First-principles data

According to HSEsol, ordered Mg₀.₂₅Zn₀.₇₅Te [I4̄2m, no. 121] (remark: without LO-TO splitting) has a highest zone-center phonon frequency of 264 cm-1. According to r2SCANh, AgBSe₂ [I4̄2d, no. 122] (remark: without LO-TO splitting) has a highest zone-center phonon frequency of 592 cm-1. According to HSE06, Ba2SrTi2O7 [I4/mmm] (remark: without LO-TO splitting) has a highest zone-center phonon frequency of 704 cm-1. According to r2SCAN, anhydrite (CaSO4) [Cmcm] (remark: without LO-TO splitting) has a highest zone-center phonon frequency of 1160 cm-1. In experiments on it, the highest zone-centre phonon is 1160 cm⁻¹ (Raman). According to r2SCAN, Ba3Lu4O9 [R3] (remark: without LO-TO splitting) has a highest zone-center phonon frequency of 685 cm-1. At the HSEsol level, MgZnSi2P4 [I-4] (remark: without LO-TO splitting) shows a highest zone-center phonon frequency of 501 cm-1. According to r2SCAN, Ba6ThO8 [Fm-3m] (remark: without LO-TO splitting) has a highest zone-center phonon frequency of 530 cm-1. At the r2SCAN+U level, YMoO3 [Pnma] (remark: without LO-TO splitting) shows a highest zone-center phonon frequency of 676 cm-1. According to r2SCANh, Zn₂SnS₄ [I4̄, no. 82] (remark: without LO-TO splitting) has a highest zone-center phonon frequency of 365 cm-1. According to r2SCAN, Ti₂Si₂O₇ [C2/m, no. 12] (remark: without LO-TO splitting) has a highest zone-center phonon frequency of 1185 cm-1. At the r2SCAN+rVV10 level, wurtzite gallium nitride [P6₃mc, no. 186] (remark: without LO-TO splitting) shows a highest zone-center phonon frequency of 701 cm-1. Experiment gives it a highest zone-centre phonon of 692 cm⁻¹ (300 K, inelastic x-ray scattering). According to r2SCAN+rVV10, Mg₄MnTe₅ [I4̄, no. 82] (remark: without LO-TO splitting) has a highest zone-center phonon frequency of 265 cm-1. At the r2SCAN0 level, zinc aluminate (ZnAl₂O₄) [R3̄, no. 148] (remark: without LO-TO splitting) shows a highest zone-center phonon frequency of 899 cm-1. When ZnAl2O4 (Fd-3m) is measured, the highest zone-centre phonon is 758 cm⁻¹ (single crystal, Raman). At the HSEsol level, ordered ZnTe₀.₅S₀.₅ [I4̄2d, no. 122] (remark: without LO-TO splitting) shows a highest zone-center phonon frequency of 308 cm-1. According to HSE06, BaBAsO5 [P3121] (remark: without LO-TO splitting) has a highest zone-center phonon frequency of 1133 cm-1. At the HSE06 level, BaCa₂(AsO₄)₂ [R3̄m, no. 166] (remark: without LO-TO splitting) shows a highest zone-center phonon frequency of 863 cm-1. At the r2SCAN+U level, spinel iron orthogermanate (remark: without LO-TO splitting) shows a highest zone-center phonon frequency of 739 cm-1. Experiment gives Fe2GeO4 (Fd-3m) a highest zone-centre phonon of 756 cm⁻¹ (Raman). According to r2SCAN0, GaSiO3 [P-31m] (remark: without LO-TO splitting) has a highest zone-center phonon frequency of 865 cm-1. According to HSE06, strontium metaniobate (SrNb₂O₆) [Pnma, no. 62] (remark: without LO-TO splitting) has a highest zone-center phonon frequency of 904 cm-1. According to r2SCANh, ordered In₀.₅Ga₁.₅O₃ [Cm, no. 8] (remark: without LO-TO splitting) has a highest zone-center phonon frequency of 784 cm-1. At the r2SCAN level, Cd₃MnTe₄ [Pmm2, no. 25] (remark: without LO-TO splitting) shows a highest zone-center phonon frequency of 184 cm-1. According to r2SCANh, defect chalcopyrite CdGa2Te4 [I-4] (remark: without LO-TO splitting) has a highest zone-center phonon frequency of 215 cm-1. When CdGa2Te4 (I-4) is measured, the highest zone-centre phonon is 234 cm⁻¹ (Raman scattering). According to r2SCAN, Sc₂Zr₅O₁₃ [R3, no. 146] (remark: without LO-TO splitting) has a highest zone-center phonon frequency of 753 cm-1. According to r2SCANh, CuGaTeSe [Cc, no. 9] (remark: without LO-TO splitting) has a highest zone-center phonon frequency of 238 cm-1. According to r2SCANh, hexagonal barium aluminate [P6₃, no. 173] (remark: without LO-TO splitting) has a highest zone-center phonon frequency of 941 cm-1. At the r2SCAN+U level, Cr₃MoO₆ [R3, no. 146] (remark: without LO-TO splitting) shows a highest zone-center phonon frequency of 662 cm-1. According to PBE0, CsPbLaF6 [I4mm] (remark: without LO-TO splitting) has a highest zone-center phonon frequency of 370 cm-1. At the r2SCAN level, Ba₆ZrO₈ [Fm3̄m, no. 225] (remark: without LO-TO splitting) shows a highest zone-center phonon frequency of 544 cm-1. At the HSE06 level, bismuth orthoborate (BiBO₃) [P2₁/c, no. 14] (remark: without LO-TO splitting) shows a highest zone-center phonon frequency of 1290 cm-1. According to r2SCAN, La2SiO5 [P21/c] (remark: without LO-TO splitting) has a highest zone-center phonon frequency of 995 cm-1. At the HSE06 level, Cd2SiO4 [Pnma] (remark: without LO-TO splitting) shows a highest zone-center phonon frequency of 929 cm-1. At the r2SCAN level, La₃O₃Se [R3̄, no. 148] (remark: without LO-TO splitting) shows a highest zone-center phonon frequency of 432 cm-1.